Calculated properties

Task: estimate the r2SCAN+rVV10 result for monoclinic SnSi₄C₃Ge₂ (space group Cm, No. 8).
Answer: cell volume per atom 14.9 A^3/atom

Q: What does MS0 give for hexagonal Cu₂Nb (space group P6/mmm, No. 191) (P = 12 GPa)?
A: The cell volume per atom is 12.6 A^3/atom.

Task: estimate the LDA result for CaCuO2 (space group P4/mmm) (+0.75% uniaxial strain along [110]).
Answer: cell volume per atom 11.1 A^3/atom

Q: What does r²SCAN give for hexagonal BiAuSr (space group P6̄m2, No. 187)?
A: The cell volume per atom is 30.7 A^3/atom.
Experimentally, BiAuSr (P63/mmc) has a volume of 28.80 Å³/atom (diffraction).

Task: estimate the GGA-PBEsol result for orthorhombic AlNb (space group Pnma, No. 62).
Answer: cell volume per atom 16.5 A^3/atom

Q: What does r²SCAN give for tetragonal Pt₃Ta (space group P4/mmm, No. 123)?
A: The cell volume per atom is 15.8 A^3/atom.
Measurements on Pt3Ta (Pmmn) find a volume of 15.39 Å³/atom (diffraction).

Task: estimate the LDA result for trigonal GaScN₂ (space group P3m1, No. 156) (-1.5% [11̄00] uniaxial strain).
Answer: cell volume per atom 12.4 A^3/atom

Q: What does PET-OMAD-S (machine-learned potential) give for orthorhombic W₃TiB₄ (space group Pmm2, No. 25)?
A: The cell volume per atom is 10.2 A^3/atom.

Task: estimate the LDA result for trigonal Cd₅HgS₃Se₃ (space group P3m1, No. 156).
Answer: cell volume per atom 25.5 A^3/atom

Q: What does PET-OMat-S+D3(BJ) (machine-learned potential) give for InAl4N5 (space group R-3m) (-1.6% biaxial strain in the (0001) plane)?
A: The cell volume per atom is 8.8 A^3/atom.

Q: What does r2SCAN+D3(BJ) give for cubic AlIrTaLi (space group F4̄3m, No. 216) (biaxial ε_∥ = +4.5%, (001) plane)?
A: The cell volume per atom is 14.9 A^3/atom.

Task: estimate the GGA-PBEsol result for hexagonal InScS₂ (space group P6₃/mmc, No. 194) (biaxial ε_∥ = -3%, (0001) plane).
Answer: cell volume per atom 20.4 A^3/atom

Q: What does r²SCAN give for cubic MoTa₂Nb (space group F4̄3m, No. 216)?
A: The cell volume per atom is 17.3 A^3/atom.

Task: estimate the GGA-PBEsol result for cubic PtNiTa₆ (space group Pm3̄, No. 200).
Answer: cell volume per atom 16.5 A^3/atom

Task: estimate the PET-OMAD-S (machine-learned potential) result for tetragonal Ba₄AsTe₂I (space group I4/mmm, No. 139).
Answer: cell volume per atom 41.1 A^3/atom

Task: estimate the HSE result for tetragonal AgAu₃Sc₂ (space group P4mm, No. 99).
Answer: cell volume per atom 18.4 A^3/atom

Task: estimate the GGA-PBEsol result for tetragonal SnPb₂BaTe₄ (space group P4/mmm, No. 123).
Answer: cell volume per atom 35.2 A^3/atom

Q: What does r²SCAN give for hexagonal Zn₂Sc (space group P6̄2m, No. 189)?
A: The cell volume per atom is 17.0 A^3/atom.

Task: estimate the r²SCAN result for orthorhombic Pd₂Ta (space group Immm, No. 71).
Answer: cell volume per atom 15.5 A^3/atom
Measurements on it find a volume of 15.36 Å³/atom (diffraction).

Task: estimate the rVV10 result for trigonal Re₃TiS₆Te₂ (space group P3m1, No. 156).
Answer: cell volume per atom 20.4 A^3/atom

Task: estimate the HSE result for tetragonal PtCuRh₄Sc₂B₂ (space group I4/mmm, No. 139).
Answer: cell volume per atom 13.6 A^3/atom

Q: What does r²SCAN give for monoclinic Pd₂Mg₃Ca₂ (space group C2/m, No. 12) (biaxial ε_∥ = +1%, (001) plane)?
A: The cell volume per atom is 23.0 A^3/atom.

Task: estimate the r²SCAN result for rhombohedral InZn₃ (space group R3̄m, No. 166).
Answer: cell volume per atom 17.6 A^3/atom

Task: estimate the r²SCAN result for Mn2FeIn (space group P4/mmm) (remark: doubtful: it relaxed to a cell whose proportions differ from the given one's by over 8%).
Answer: cell volume per atom 15.8 A^3/atom

Task: estimate the LDA result for tetragonal HgNa₂SiS₄ (space group I4̄2m, No. 121) (-3% [110] uniaxial strain).
Answer: cell volume per atom 22.8 A^3/atom

Q: What does r²SCAN give for RhB (space group I41md)?
A: The cell volume per atom is 10.2 A^3/atom.

Task: estimate the r²SCAN result for trigonal BeCaSbH (space group P3m1, No. 156).
Answer: cell volume per atom 17.4 A^3/atom

Task: estimate the EAM (force field) result for orthorhombic PdPt₃ (space group Cmmm, No. 65).
Answer: cell volume per atom 14.9 A^3/atom

Task: estimate the LDA result for chalcopyrite CuBS₂ (-1% [110] uniaxial strain).
Answer: cell volume per atom 13.4 A^3/atom

Q: What does GGA-PBEsol give for rhombohedral SnGeSe₃ (space group R3̄, No. 148)?
A: The cell volume per atom is 24.4 A^3/atom.

Task: estimate the PBEsol+D3(BJ) result for stannite InZn₂CuS₄ (space group I4̄2m, No. 121).
Answer: cell volume per atom 19.5 A^3/atom

Task: estimate the WC result for Mg2PbGeAs4 (space group I-4).
Answer: cell volume per atom 27.3 A^3/atom